Calculated properties

Formula  Space group  Case  experiment  Theory  Remark  Calculated band gap [eV]
MoSeTe  P-6m2  -  -  DFT-PBE  -  0.57
ordered Nb0.5Ta0.5N  P-6m2  ordering with P-6m2 symmetry, 25% of pairs unlike  -  DFT-r2SCAN  -  0.00
AgCu7O4  C2/m  -  -  GW (G0W0 from PBEsol)  -  1.05
Si3Sb4  P63/m  +3% uniaxial strain along [1-100]  -  DFT-PBEsol  -  0.00
CaMg3H8  Immm  -  -  DFT-PBEsol  -  2.49
W2MoO9  Cmmm  biaxially strained by +1.2% in the (001) plane  -  DFT-PBE  -  0.26
MgHgZnO3  P3m1  -  -  DFT-r2SCAN  doubtful: so small a gap may close between the k-points  0.09
ordered Ta0.5Nb0.5W  Pmmm  -  -  DFT-PBEsol  -  0.00
BaMnAsCl  Cm  -  -  DFT-HSE06  -  1.73
ordered Sn0.5Si0.25Ge0.25O2  Imm2  -  -  HSE06@PBE  -  3.62
SrPbNd4O8  Amm2  biaxially strained by +1.5% in the (010) plane  -  DFT-HSE06  -  4.11
ordered Ga1.5Al0.5O3  Cm  uniaxial [010] strain of -2%  Ga1.5Al0.5O3 (alloy, monoclinic beta, C2/m): band gap 5.15 eV (film, XPS energy loss onset)  RPBE  -  2.83